Task: estimate the SevenNet-l3i5 (machine-learned potential) result for BeSO4 (I-4) (-2% biaxial strain in the (001) plane).
Answer: average volume per atom 12.1 A^3/atom
In the lab, unstrained BeSO4 (I-4) shows a volume of 11.59 Å³/atom (diffraction).